First-principles data

Formula & Symmetry & Case & Method & Result & expt. \\
\hline
trigonal Al1 B1 N1 P1 & No. 156 & at a pressure of 4 GPa & HSE06 & calculated electronic band gap 2.04 eV & - \\
3C-SiC & - & -2.4% axial strain in the [110] direction & r²SCAN & hole effective mass (harmonic mean over directions) 0.491 mₑ; ΔE vs. the undeformed cell 9.435 meV/atom; σ$_{uniaxial}$ (tensile > 0) -12.42 GPa & unstrained SiC (3C, F-43m): hole mass 0.45 m_e \\
trigonal Al1 B1 P1 Sb1 & No. 156 & in the GaBPSb lattice & GW (G0W0@PBEsol) & calculated electronic band gap 1.23 eV & - \\
MgZn2O3 & I4/mmm & -0.75% uniaxial strain along [001] & rigid-ion Morse (force field) & ΔE vs. the undeformed cell 0.437 meV/atom; σ$_{uniaxial}$ (tensile > 0) -2.018 GPa & - \\
alpha-Ti & P63/mmc & at 5 GPa & PBE & lowest zone-centre optic mode frequency (negative when imaginary) 128.1 cm^-1 & - \\
hexagonal Lu & No. 194 & +1% (0001) biaxial strain & PBEsol & ρλ figure of merit for basal-plane transport 13.78 10⁻¹⁶ Ω m²; c-axis resistivity–mean free path product 5.917 10⁻¹⁶ Ω m²; ΔE vs. the undeformed cell 1.878 meV/atom; average in-plane normal stress (+ tensile, − compressive) 1.128 GPa & - \\
BeTe & F-43m & -1.6% biaxial strain in the (001) plane & PET-MAD-S 1.6 (machine-learned potential) & ΔE vs. the undeformed cell 3.450 meV/atom; average in-plane normal stress (+ tensile, − compressive) -1.607 GPa & - \\
cubic Pt & No. 225 & - & r²SCAN & stiffness matrix element C44 53.25 GPa; isotropically averaged Drude plasma energy 8.848 eV; bulk resistivity × MFP, directional mean 3.604 10⁻¹⁶ Ω m²; ν$_H$ 0.416; speed of sound (longitudinal, polycrystalline) 3.993 km/s; transverse wave speed c$_T$ in a polycrystalline solid 1.513 km/s & C44 76.5 GPa (single crystal, 300 K), plasma energy 5.15 eV (Drude fit by eye to infrared optical constants), Poisson's ratio 0.39 (fcc, 293 K), longitudinal speed of sound 3.96 km/s (polycrystal, 293 K), transverse speed of sound 1700 m/s, or 1.7 km/s (298 K, approximate typical value) \\